Computed values

crystal, space group, system, method, remark, result, measured
AlWN₂, P6̄m2, -, PBEsol, -, mean density of states in a window of roughly ±0.4 eV centred on E_F 0.344 states/eV per atom, -
Ru₃Ni₅Ge₂Si₂, P3m1, -0.8% biaxial strain parallel to (0001), MACE-MPA-0 (machine-learned potential), -, strain energy 1.952 meV/atom; half-trace of the in-plane stress tensor (compression negative) -3.226 GPa, -
InGa₂BN₄, Cm, pressure: 20 GPa, GW (G0W0@PBE), -, computed direct band gap 2.376 eV, -
rutile-type iridium oxide, -, -, PBE, -, atomic volume 11 Å³/atom, volume 10.68 Å³/atom (diffraction)
GeBi2Sb2Te7, P3m1, +1.5% biaxial strain in the (0001) plane, LDA, -, computed bandgap energy 0.1 eV, -
Fe3Co3Pt2, Pmmm, -, rSCAN, doubtful: it includes the strain energy of another functional's geometry, E_f -0.2 eV atom⁻¹, -
rutile tin dioxide, P4₂/mnm, +0.5% biaxial strain parallel to (001), PBE, -, atomic volume 13 Å³/atom, unstrained SnO2 (P42/mnm): volume 11.92 Å³/atom (diffraction)
Re₂S₃Te, Pmn2₁, -, rev-vdW-DF2, -, mean density of states in a window of roughly ±0.4 eV centred on E_F 0.788 states/eV per atom, -
antiperovskite Sc3InB, Pm-3m, at 6 GPa, r2SCAN, -, atomic volume 19 Å³/atom, Sc3InB (Pm-3m) at ambient pressure: volume 18.96 Å³/atom (diffraction)
Ca₃AsPO₈, R3m, uniaxial [112̄0] strain of +1%, PBEsol, -, lattice parameter c 18.67 Å; mass density 3.763 g/cm^3; ⟨d_NN⟩ 1.774 Å; smallest first-neighbour distance of oxygen 1.541 Å; maximum first-shell O–neighbour separation r_max 1.705 Å; strain averaged over the two transverse directions -0.297 %, -
CdZnS₂, P4̄m2, -, PBE, -, computed direct band gap 1.357 eV, -
fluorite-type Al2Cu, Fm-3m, -3% biaxial strain in the (001) plane, LDA, -, mean density of states in a window of roughly ±0.2 eV centred on E_F 0.274 states/eV per atom; ⟨v_F⟩ 11.04 10⁵ m/s; strain energy 16.41 meV/atom; half-trace of the in-plane stress tensor (compression negative) -6.021 GPa, -